First-principles data

* tetragonal ZnAl2Se4 (space group I-42m), (110) plane strained biaxially by -2%: DFT-PBEsol computed minimum direct energy gap 1.823 eV; vs measured: unstrained ZnAl2Se4 (I-4): band gap = 3.68 eV (single crystal, 10 K, direct, from A exciton series limit, E||c, excitonic reflection spectra)
* trigonal Cd2SiO4 (space group P-3m1), same cell size and shape as Zn2SiO4: DFT-r2SCAN computed minimum direct energy gap 2.986 eV
* orthorhombic Al3BP3As (space group Pmm2), (001) plane strained biaxially by -1.5%: DFT-HSE06 computed minimum direct energy gap 1.530 eV
* tetragonal KCuO (space group I4/mmm), (001) plane strained biaxially by +1.5%: DFT-HSE06 computed minimum direct energy gap 2.819 eV, energy difference ΔE with respect to the unstrained lattice 1.984 meV/atom, average in-plane stress (tensile positive) 1.019 GPa
* monoclinic Mg2HfTiN4 (space group P2/m), +0.5% uniaxial deformation along [001]: MN15-L computed minimum direct energy gap 1.177 eV
* tetragonal SbTaO4 (space group I41/a): HISS computed minimum direct energy gap 4.202 eV, harmonic average of the effective mass of holes over crystal directions 0.990 m0; vs measured: SbTaO4 (Pna21): band gap = 3.7 eV (powder, diffuse reflectance)
* GaNbO4 (space group C2/m): DFT-PBEsol computed minimum direct energy gap 3.825 eV
* R-Nb2O5, under uniaxial strain of +2% in the [010] direction, other dimensions fixed: DFT-HSE06 computed minimum direct energy gap 4.383 eV; vs measured: unstrained Nb2O5 (orthorhombic, Pbam): band gap = 3.5 eV